Crystal & Space group & Theory & Remark & Result & measured \\
\hline
MAX-phase V2GeC & - & r²SCAN+rVV10 & without LO-TO splitting & highest-frequency Γ mode without LO–TO splitting 671 cm⁻¹ & - \\
diopside (CaMgSi2O6) & C2/c, No. 15 & r²SCAN, at 300 K with vibrations & - & volume 11.1 Å3/atom & volume 10.98 Å³/atom (diffraction) \\
Cu1 Hg1 O6 Se2 & P2_1/c, No. 14 & MS2 & in its own antiferromagnetic order & magnetic moment 0.00 μ_B/atom & - \\
I6 Pb5 S2 & C2/m, No. 12 & r2SCAN meta-GGA & - & ΔE_f -0.74 eV per atom & - \\